First-principles data

Within r2SCAN+rVV10, AuSb3 (R-3m) is found to have a bulk modulus K of 80 GPa.
Within r2SCAN+D4, SbSe2 (R-3m) is found to have a bulk modulus K of 36 GPa.
Within r2SCAN, Co5 Fe1 Ga4 (P4/mmm) is found to have a bulk modulus K of 186 GPa.
Within r2SCAN+rVV10, YbB12 (Fm-3m) is found to have a bulk modulus K of 217 GPa. In experiments on it, the bulk modulus is 201.5 GPa (single crystal, 0 K, ultrasonic pulse-echo).
Ba1 Nb5 O8 (P4/m) was studied in r2SCAN, where its bulk modulus K equals 187 GPa.
Al1 Cu1 Mg2 Se4 (I-42m) was studied in r2SCAN+rVV10, where its bulk modulus K equals 60 GPa.
F6 Fe1 Zr1 (R-3) was studied in r2SCAN+rVV10, where its bulk modulus K equals 22 GPa.
Within r2SCAN, La1 O12 Y7 (C2/c) is found to have a bulk modulus K of 145 GPa.
Within r2SCAN, 6H-BaRuO3 (P63/mmc) is found to have a bulk modulus K of 146 GPa.
Sm2BiO2 (I4/mmm) was studied in r2SCAN+rVV10, where its bulk modulus K equals 76 GPa.
Within r2SCAN+rVV10, RbIr2Sb2 (I4/mmm) is found to have a bulk modulus K of 50 GPa.
Within r2SCAN, Be3 Mn1 (P4/mmm) is found to have a bulk modulus K of 123 GPa.
Rh3 Si4 (Pnma) was studied in r2SCAN, where its bulk modulus K equals 196 GPa.
Within r2SCAN, Lu3 Y1 (P63/mmc) is found to have a bulk modulus K of 46 GPa.
Bi6 Ir1 O12 (R-3) was studied in r2SCAN, where its bulk modulus K equals 76 GPa.
Bi2 Ga1 In1 (P4/nmm) was studied in r2SCAN+rVV10, where its bulk modulus K equals 35 GPa.
Within r2SCAN, TiV2C3 (Immm) is found to have a bulk modulus K of 302 GPa.
Within r2SCAN, Co2 Ga1 Zr2 (P4/mbm) is found to have a bulk modulus K of 131 GPa.
Within r2SCAN, Ge2 Nb3 (P63/mcm) is found to have a bulk modulus K of 187 GPa.
Within r2SCAN, Sc1 Te4 Zr2 (C2/m) is found to have a bulk modulus K of 57 GPa.
Zn2Sn2Sb3N (C2) was studied in r2SCAN+rVV10, where its bulk modulus K equals 62 GPa.
Within r2SCAN, Pt5 Y1 (P6/mmm) is found to have a bulk modulus K of 207 GPa.
Within r2SCAN+rVV10, Bi1 Sc6 Se4 (Cmcm) is found to have a bulk modulus K of 83 GPa.
Ca1 Fe2 P2 (I4/mmm) was studied in PBEsol, where its bulk modulus K equals 113 GPa.